| compound | symmetry | system | functional | remark | result | lab value |
|---|---|---|---|---|---|---|
| scheelite-type BaO4W | - | - | RPBE | - | static dielectric constant ε0 11 | static permittivity 8.1 (scheelite, ceramic, at microwave frequency) |
| cubic BaO3Zr | Pm-3m | - | DFT-LDA | - | unit cell dimension a 4.147 Å | a = 4.18 Å (cubic perovskite, single crystal XRD) |
| K2WO4 | C2/m | - | r2SCANh | - | mean atomic volume 18 A^3/atom | volume 18.36 Å³/atom (diffraction) |
| CuN3 | I41/a | - | HSE06 hybrid DFT | - | enthalpy of formation 0.6 eV/atom | formation enthalpy 281 kJ/mol, or 0.728 eV/atom |
| olivine-type LiNiO4P | - | - | r2SCAN+D4 | - | unit cell dimension a 9.964 Å; lattice constant b 5.819 Å; lattice constant c 4.655 Å | a = 10.032, b = 5.854, c = 4.677 Å (olivine, single crystal, 300 K, Pnma setting, diffraction, on the paper's own axes) |
| inverse spinel Fe2O4Ti | Imma | - | DFT (PBEsol) | - | spin magnetic moment μS on the iron atom 3.05 μB | Fe2O4Ti (phase not stated): ordered moment 4.2 μB (for Fe, 4.2 K) |
| cubic O3Tl2 | - | - | PBE0 | - | computed minimum direct band gap 0.91 eV | band gap 1.4 eV |
| BaO5Sm2Zn | Pnma | - | r2SCAN0 | - | mean atomic volume 14 A^3/atom | volume 14.59 Å³/atom (diffraction) |
| corundum-type Mg4O9Ta2 | - | - | HSE06 hybrid DFT | - | mean atomic volume 11 A^3/atom | volume 10.82 Å³/atom (diffraction) |
| CeRu2Si2 | I4/mmm | - | OFR2 | - | unit cell dimension a 4.172 Å; lattice constant c 9.613 Å | a = 4.192, c = 9.78 Å (ThCr2Si2 type) |
| trirutile CoO6Sb2 | - | - | optB86b-vdW | - | spin magnetic moment μS on the cobalt atom 2.48 μB | ordered moment 3.3 μB (for Co, give or take 0.2, extrapolated to 0 K, by neutron diffraction) |
| Rb3Ti3O(PO4)3(P2O7) | Pca21 | - | revPBE | - | unit cell dimension a 18.853 Å; lattice constant b 6.416 Å; lattice constant c 15.211 Å | a = 18.297, b = 6.304, c = 14.794 Å (orthorhombic, single crystal, 296.15 K, single-crystal XRD, on the paper's own axes) |
| CaIrO3 | Cmcm | - | r2SCAN+D4 | - | spin magnetic moment μS on the iridium atom 0.41 μB | - |
| T′-Nd2CuO4 | I4/mmm | on the r2SCAN structure | HSE06 hybrid DFT | on the structure from r²SCAN | high-frequency dielectric constant 4.72 | - |
| C14 Laves phase Fe2Nb | - | - | r2SCAN+D3 | - | net spin moment 1.5 μB per atom | - |
| 2H-MoSe2 | P63/mmc | - | optB86b-vdW | - | effective isotropic shear modulus μ 34.4 GPa; polycrystalline Young's modulus E 83.3 GPa; aggregate Poisson's ratio 0.213; stiffness matrix element C11 177 GPa; stiffness matrix element C12 42.1 GPa; stiffness matrix element C13 11.6 GPa | C11 191 GPa (single crystal, micro-Brillouin light scattering), C12 49 GPa (single crystal, micro-Brillouin light scattering) |
| YbP | Fm-3m | - | DFT (PBE) | - | compression modulus 66 GPa | bulk modulus 104 GPa (295 K, synchrotron powder X-ray diffraction under pressure) |
| D019 GeMn3 | - | - | HSE06+D3 | - | spin magnetic moment μS on the manganese atom 4.21 μB | ordered moment 2.2 μB (for Mn, give or take 0.1, at 10 K, by polarised neutron diffraction, on a single crystal) |
| BaV6O11 | P63/mmc | - | DFT (PBEsol) | - | mean atomic volume 10 A^3/atom | - |
| CaO | - | - | DFT (PBEsol) | without LO-TO splitting | ω_max(Γ) 273 1/cm | highest zone-centre phonon 295 cm⁻¹ (infrared dielectric response) |
| GeIn2Na2S6 | Cc | on the r2SCAN+rVV10 structure | QSGW | - | computed minimum direct band gap 4.63 eV | band gap 3.17 eV (powder, 298 K, UV-vis diffuse reflectance) |
| rock-salt TmTe | Fm-3m | 4f electrons in the valence | LDA+U | - | mean atomic volume 30 A^3/atom | volume 31.95 Å³/atom (diffraction) |
| monoclinic HfO2 | P21/c | on the r2SCAN structure | r2SCANh | - | computed band gap Eg 5.5 eV | band gap 5.7 eV (monoclinic) |
| Br2Fe | P-3m1 | - | OFR2 | - | unit cell dimension a 3.706 Å; lattice constant c 6.297 Å | a = 3.74 Å (CdI2 type) |
| Ag2NbP2S8 | Pnma | - | revPBE+D3 | - | mean atomic volume 20 A^3/atom | volume 20.92 Å³/atom (diffraction) |
| Rb(H2SeO3)(HSeO3) | P212121 | - | vdW-DF-cx | - | computed minimum direct band gap 4.14 eV | optical gap 4.84 eV (single crystal, 293 K, optical absorption edge) |
| CeN | Fm-3m | - | vdW-DF-cx | - | spin magnetic moment μS on the cerium atom 0.00 μB | - |
| Al5Co2 | P63/mmc | - | BEEF-vdW | - | mean atomic volume 14 A^3/atom | volume 13.67 Å³/atom (diffraction) |
| B2 BrCs | - | - | DFT (PBE) | - | effective isotropic shear modulus μ 6.57 GPa; polycrystalline Young's modulus E 16.7 GPa; aggregate Poisson's ratio 0.273; stiffness matrix element C11 26.8 GPa; stiffness matrix element C12 5.0 GPa; stiffness matrix element C13 5.0 GPa | shear modulus 8.81 GPa (CsCl structure, 300 K, Hill average of single-crystal constants, ultrasonic pulse), Young's modulus 22 GPa, Poisson's ratio 0.266 (CsCl structure, 293 K, Hill average of single-crystal constants, ultrasonic pulse), C11 31 GPa (single crystal, 293 K, ultrasonic), C12 7.8 GPa (single crystal, 298 K, adiabatic) |
| portlandite (CaH2O2) | - | - | r2SCAN+rVV10 | - | unit cell dimension a 3.568 Å; lattice constant c 4.762 Å | a = 3.592, c = 4.908 Å (298 K, diffraction) |
| chalcopyrite CuGaS2 | - | - | revTPSS | - | effective isotropic shear modulus μ 33.3 GPa; polycrystalline Young's modulus E 87.7 GPa; aggregate Poisson's ratio 0.319; stiffness matrix element C11 107 GPa; stiffness matrix element C12 66.6 GPa; stiffness matrix element C13 67.4 GPa | - |
| C4CdK2N4 | Fd-3m | - | HSE06 hybrid DFT | - | compression modulus 16 GPa | - |